r²SCAN predicts that Sc$_{3}$SiC$_{4}$ (Immm) (no spin) has a volume of 11.1 Å³/atom. r2SCAN+D4 predicts that niobium(IV) telluride (P$\bar{3}$m1) has a volume of 28.2 Å³/atom. As measured, NbTe2 (C2/m) has a volume of 26.20 Å³/atom (diffraction). GGA-PBE gives La$_{4}$Pt$_{3}$ (I$\bar{4}$3d) a net moment of 0.00 μB/atom. r²SCAN predicts that LaLuAg2Au2 (Imm2) has a shear modulus of 13 GPa and a Young's modulus of 38 GPa. r²SCAN gives Li$_{2}$BaO(O$_{2}$) (P4/mmm) a net moment of 0.00 μB/atom. GGA-PBE predicts that tetragonal Ni$_{12}$P$_{5}$ has a calculated band gap of 0.00 eV. Experimentally, Ni12P5 (I4/m) has a band gap of 0 eV (metallic, no gap). r2SCAN+rVV10 predicts that KFeSb (P4/nmm) has a net moment of 0.00 μB/atom. r2SCAN+U gives BaSrCo2O4 (I-4) a largest atomic moment of 2.47 μB, a magnetisation of 0.00 T and a lead of parallel spins over the best other order of -17.5 meV per magnetic atom. r2SCAN+rVV10 predicts that Rb$_{2}$Tl$_{2}$Al$_{3}$F$_{13}$ (P2$_{1}$/m) has a net moment of 0.00 μB/atom. GGA-PBE gives Hf$_{3}$TaIr$_{2}$Ge$_{2}$ (Amm2) a density of 14.21 g/cm³, a cohesive energy of 6.82 eV/atom and a states at Fermi level of 0.86 per eV per atom. r²SCAN predicts that WB$_{3}$P$_{5}$ (R3m) has a density of 5.19 g/cm³ and a cohesive energy of 5.26 eV/atom. r²SCAN predicts that MgRuCuGa (F-43m) has a bulk modulus of 143 GPa. GGA-PBE predicts that TmMg$_{3}$ (C2/m) has a bulk modulus of 40 GPa. evGW0 gives tungsten(IV) selenide (P$\bar{6}$m2) a calculated band gap of 1.85 eV. Experiment gives WSe2 (P-6m2) an optical gap of 1.74 eV (film, 1 layer, 0 K, photoluminescence of the neutral exciton). r²SCAN gives Cr$_{3}$S$_{4}$ (I4$_{1}$/amd) a volume of 18.2 Å³/atom. In experiments on Cr3S4 (C2/m), the volume is 15.71 Å³/atom (diffraction). r2SCAN+D4 gives bismuth tellurium bromide (P3m1) an energy of formation of -0.56 eV/atom. Measurements on BiTeBr (P3m1) find a formation enthalpy of -127.2 kJ/mol (298 K, from decomposition vapour pressure data).